Computed values

formula & symmetry & case & method & remark & result & observed \\
\hline
dolomite CaMgC2O6 & R-3, No. 148 & -1% (0001) biaxial strain & DFT (r2SCAN) & doubtful & directional harmonic mean hole mass ⟨1/m_h*⟩⁻¹ 4.086 m_0 & - \\
Al3PSb2 & I-4m2, No. 119 & - & revPBE+D3(BJ) & - & electron effective mass 0.18 m_0 & - \\
HfPd2Si2 & I4/mmm, No. 139 & - & DFT (PBEsol) & - & lowest zone-center optical phonon frequency (negative if imaginary) 54.01 cm^-1 & - \\
delafossite cuprous aluminate & R-3m, No. 166 & - & DFT (PBEsol) & - & electron effective mass 0.69 m_0 & - \\
MoCoAgCu & F-43m, No. 216 & - & PET-OMat-S (machine-learned potential) & without LO-TO splitting & maximum zone-center phonon frequency (no LO-TO splitting) 214 cm^-1 & - \\
AgGaSn & R3m, No. 160 & - & DFT (r2SCAN) & - & ΔH_f 0.19 eV atom⁻¹ & - \\
diamond-cubic germanium & - & at 1.5 gigapascals & DFT (PBE) & - & theoretical band-gap energy 0.00 eV & - \\
δ-Al3Ni2 & - & - & PET-OMAD-S (machine-learned potential) & - & bulk modulus B_0 132 GPa & - \\
B2NP & P-4m2, No. 115 & - & DFT (PBEsol) & - & bulk modulus B_0 237 GPa & - \\
NaCl-type barium selenide & - & +1% (001) biaxial strain & SCAN & - & average volume per atom 37.4 Å^3/atom & unstrained BaSe (Fm-3m): volume = 35.94 Å³/atom (diffraction) \\
vacancy-ordered double perovskite Cs2WCl6 & Fm-3m & - & DFT-LDA & - & average volume per atom 25.2 Å^3/atom & volume = 29.87 Å³/atom (293 K, diffraction) \\
HfTiB2 & P4/mmm & on the lattice of HfTiC2 & DFT (r2SCAN) & - & resistivity–mean free path product in the basal plane 6.240 10⁻¹⁶ Ω m²; c-axis resistivity–mean free path product 6.095 10⁻¹⁶ Ω m² & - \\
Al3NP2 & Imm2 & - & DFT (PBEsol) & - & ΔH_f -0.73 eV atom⁻¹ & - \\
LaRh3B & Pm-3m & - & PET-OMAD-S (machine-learned potential) & - & aggregate compressional wave velocity V_P 4.906 km s⁻¹; S-wave velocity of the polycrystalline material 2.424 km s⁻¹; Debye temperature from elastic constants 326.9 K & - \\
B1 strontium sulfide & - & +1% strain along the [001] axis, no transverse cell relaxation & GW (G0W0@PBE) & - & theoretical band-gap energy 3.90 eV & unstrained SrS (Fm-3m): band gap = 4.1 eV \\
ScMg & Pm-3m, No. 221 & using the ScAg cell parameters & DFT (r2SCAN) & - & electron-phonon resistivity at 300 K 21.7 micro-ohm cm & - \\
La4PTe3 & Pm-3m & - & DFT (PBEsol) & - & average volume per atom 31.2 Å^3/atom & - \\
TiHfCN & P4/mmm & - & DFT (PBEsol) & - & lowest zone-center optical phonon frequency (negative if imaginary) 225.9 cm^-1; e-ph resistivity at 300 K (I ∥ ab) 14.53 micro-ohm cm; c-axis electron-phonon resistivity at 300 K 14.92 micro-ohm cm; electron-phonon interaction constant lambda 0.481; electronic mean free path at T = 300 K 7.418 nm & - \\
tetragonal barium tungstate & - & - & DFT (PBEsol) & - & G_H 25.14 GPa; VRH Young's modulus 66.58 GPa; elastic constant C11 98.06 GPa; elastic constant C12 59.60 GPa; elastic constant C13 44.16 GPa; elastic constant C33 83.23 GPa & - \\
Pb3NBi & Pm-3m & - & LAK & - & average volume per atom 28.6 Å^3/atom & - \\
tungsten phosphide (WP) & I4_1md, No. 109 & - & DFT (PBEsol) & - & Debye temperature from elastic constants 431.9 K & WP (Pnma): Debye temperature = 472 K (single crystal, calorimetric, low-temperature specific heat) \\
LiGaGe & F-43m, No. 216 & using the LiAlGe cell parameters & DFT (PBEsol) & - & DOS within ~0.2 eV of E_F 0.033 states/eV per atom & - \\
rocksalt scandium monoselenide & Fm-3m, No. 225 & - & DFT (PBEsol) & - & DOS within ~0.2 eV of E_F 0.591 states/eV per atom; average electron speed at the Fermi level 6.696 10⁵ m/s; direction-averaged Drude plasma frequency 6.119 eV; orientation-averaged ρλ product 9.335 10⁻¹⁶ Ω m² & - \\
Nb2WCN2 & P3m1 & - & DFT (PBEsol) & - & average volume per atom 10.6 Å^3/atom & - \\
rocksalt cadmium oxide & - & - & DFT (PBE) & - & DOS within ~0.2 eV of E_F 0.040 states/eV per atom & - \\
CaPd2Si2 & I4/mmm, No. 139 & - & DFT (PBEsol) & - & lowest zone-center optical phonon frequency (negative if imaginary) 118.5 cm^-1 & - \\
MgZnSe2 & P3m1, No. 156 & - & DFT-LDA & - & directional harmonic mean hole mass ⟨1/m_h*⟩⁻¹ 0.325 m_0 & - \\
rocksalt sodium chloride & Fm-3m, No. 225 & - & DFT (PBEsol) & - & G_H 15.26 GPa; VRH Young's modulus 38.27 GPa; elastic constant C11 55.20 GPa; elastic constant C12 11.33 GPa; elastic constant C44 11.93 GPa & shear modulus = 14.8 GPa (isotropic-solid value), Young's modulus = 40 GPa (polycrystal, hot forged), C11 = 49.1 GPa (293 K), C12 = 12.4 GPa (cubic, single crystal), C44 = 12.6 GPa (rock-salt, single crystal, 293 K) \\
InSn3 & I4/mmm, No. 139 & - & PBE+D3(BJ) & - & maximum zone-centre vibrational frequency of the computational cell 111.1 cm^-1 & - \\
barium telluride (BaTe) & Fm-3m, No. 225 & using the PbTe cell parameters & TPSS & - & theoretical direct gap E_g,dir 1.355 eV & - \\
α-tin & - & - & DFT (r2SCAN) & - & average volume per atom 35.4 Å^3/atom & volume = 34.19 Å³/atom (diffraction) \\
rocksalt magnesium selenide & Fm-3m, No. 225 & - & HSE06@PBE & - & theoretical direct gap E_g,dir 3.604 eV & MgSe (zinc blende, F-43m): band gap = 4.05 eV (300 K) \\